Computed values

Ba2LaRuO6 (R-3), -0.8% uniaxial strain along [1-100] / vdW-DF2 / maximum atom-resolved spin moment 1.907 μB [measured: unstrained Ba2LaRuO6 (P-1): ordered moment 1.96 μB (powder, for Ru, neutron diffraction)]
AlSbSiS (P3m1, trigonal) / mBEEF / calculated direct band gap 1.486 eV
Zn$_{3}$Hg$_{5}$S$_{8}$ (Pm, monoclinic) / r2SCAN / orientationally averaged effective hole mass (harmonic average) 0.230 m0
GaAl5SbAs5 (Pmm2) / LDA / calculated bandgap energy 0.97 eV
rhombohedral BiFeO$_{3}$, +6.75% shear strain between [1-100] and [0001] / r2SCAN / average nearest-neighbor distance ⟨d$_{NN}$⟩ 1.997 Å / shortest Fe–neighbor distance in the first coordination shell 1.929 Å / d$_{max}$ from Fe to its first coordination shell 2.243 Å
Ba2HfNbO6 (Fm-3m), +2% biaxial strain in the (111) plane / HSE06 / density of states within about 0.2 eV of the Fermi energy 0.188 states/eV per atom
BaPt3B (P4mm) / TM / calculated bandgap energy 0.00 eV
Sc2Rh4ZnGe (R-3m) / rev-vdW-DF2 / density of states within about 0.2 eV of the Fermi energy 0.147 states/eV per atom
Sc$_{3}$TiPd$_{12}$ (P$\bar{3}$m1, trigonal) / PBEsol / density of states within about 0.4 eV of the Fermi energy 0.786 states/eV per atom
In$_{5}$AlAs$_{6}$ (P3m1, trigonal) / HSE06 / calculated bandgap energy 0.67 eV
D019 MoIr$_{3}$ / r2SCAN / length of lattice vector a 5.512 Å / c-axis length 4.395 Å / ρ$_{calc}$ 19.31 g/cm3 / average nearest-neighbor distance ⟨d$_{NN}$⟩ 2.713 Å / shortest Mo–neighbor distance in the first coordination shell 2.715 Å / d$_{max}$ from Mo to its first coordination shell 2.756 Å [measured: a = 5.487, c = 4.385 Å (diffraction)]
Pd$_{2}$AgCu$_{2}$In (P$\bar{6}$m2, hexagonal) / SevenNet-l3i5 (machine-learned potential) / shear modulus (VRH average) 22.29 GPa / Young's modulus (Voigt–Reuss–Hill average) 63.17 GPa / elastic stiffness coefficient c$_{11}$ 175.9 GPa / elastic stiffness coefficient c$_{12}$ 141.5 GPa / elastic stiffness coefficient c$_{13}$ 77.24 GPa / elastic stiffness coefficient c$_{33}$ 205.1 GPa
CoCu$_{5}$ (P4/mmm, tetragonal) / PBEsol / ρ$_{calc}$ 9.309 g/cm3 / average nearest-neighbor distance ⟨d$_{NN}$⟩ 2.488 Å / length of lattice vector a 2.488 Å / c-axis length 10.85 Å / mean distance between the copper site and the 12 closest atoms 2.513 Å
AgGaTe$_{2}$ (P$\bar{4}$m2, tetragonal) / B1WC / calculated direct band gap 0.523 eV / median photon energy hν for optical transitions 4.226 eV [measured: AgGaTe2 (I-42d): band gap 1.32 eV]
Ca$_{2}$LaYIn$_{4}$Si$_{4}$ (C2/m, monoclinic) / r2SCAN+SOC / calculated bandgap energy 0.00 eV
Os$_{4}$Si$_{3}$Ge$_{3}$ (C222, orthorhombic) / MS1 / calculated bandgap energy 0.77 eV
AgF$_{2}$H (R$\bar{3}$m, rhombohedral) / PET-MAD-S 1.6 (machine-learned potential) / shear modulus (VRH average) 3.23 GPa / Young's modulus (Voigt–Reuss–Hill average) 9.47 GPa / elastic stiffness coefficient c$_{11}$ 47.17 GPa / elastic stiffness coefficient c$_{12}$ 39.37 GPa / elastic stiffness coefficient c$_{13}$ 52.82 GPa / elastic stiffness coefficient c$_{33}$ 88.55 GPa
BaSn$_{2}$ (P6/mmm, hexagonal) / HSE06 (remark: doubtful) / avg. Fermi velocity v$_{F}$ 5.695 10⁵ m/s
BeHg3SeTe3 (Amm2) / B3PW91 / calculated bandgap energy 0.84 eV
Pb6CdSTe6 (R3m), -0.5% biaxial strain in the (0001) plane / PET-MAD-S 1.6 (machine-learned potential) / energy difference ΔE with respect to the unstrained lattice 0.271 meV/atom / mean in-plane normal stress in the tension-positive convention -0.281 GPa
AgBCdHgSe4 (#82), +2% [100] uniaxial strain / evGW0@r2SCAN / calculated bandgap energy 0.66 eV
Ni$_{5}$Al (Pmmn, orthorhombic) / HISS (remark: doubtful: it relaxed to a cell whose proportions differ from the given one's by over 8%) / net magnetic moment μ 0.68 μ_B/atom
LaWO$_{4}$ (Cmmm, orthorhombic) / r2SCAN / B$_{0}$ 174 GPa
Ru$_{2}$Pt (P$\bar{3}$m1, trigonal), at 20 GPa / vdW-DF-C09 / net magnetic moment μ 0.34 μ_B/atom
Ti$_{5}$WV$_{4}$ (P4/mmm, tetragonal), at 4 GPa / MACE-MPA-0 (machine-learned potential) / elastic stiffness coefficient c$_{44}$ 16.92 GPa / polycrystalline Poisson's ratio ν (Hill average) 0.427 / polycrystalline longitudinal sound velocity 4.726 km s⁻¹ / v$_{t}$ (polycrystal) 1.686 km s⁻¹ / Debye temperature from elastic wave velocities 234.5 K
Y2ScGaN4 (C2) / r2SCAN / mean atomic volume 12.8 Å^3/atom
Nb$_{7}$Rh$_{6}$ (R$\bar{3}$m, rhombohedral) / PBEsol+DMFT / largest lasting magnetic moment of any d shell in the paramagnetic regime 0.172 μB / maximum short-time (τ = 0) d-shell moment 1.756 μB / mass enhancement m*/m 1.128
Ni$_{4}$Cu$_{5}$Sn$_{3}$ (P3m1, trigonal) / HSE06 / mean atomic volume 13.5 Å^3/atom
Ba2Os3O8 (C2/m) / MS-B86bl (remark: doubtful: it includes the strain energy of another functional's geometry) / enthalpy of formation -1.24 eV per atom
MgCdTe$_{2}$ (P$\bar{4}$m2, tetragonal) / HSE06 / elastic stiffness coefficient c$_{33}$ 49.06 GPa / elastic stiffness coefficient c$_{44}$ 19.61 GPa / polycrystalline Poisson's ratio ν (Hill average) 0.336 / polycrystalline longitudinal sound velocity 3.486 km s⁻¹ / v$_{t}$ (polycrystal) 1.731 km s⁻¹ / Debye temperature from elastic wave velocities 177.7 K
ThCr2Si2-type Co2P2Sm, +1.6% [001] uniaxial strain / BEEF-vdW / mean atomic volume 15.0 Å^3/atom
Sr4Ca2SnGeSe8 (C2/m) / N12-SX / calculated bandgap energy 2.35 eV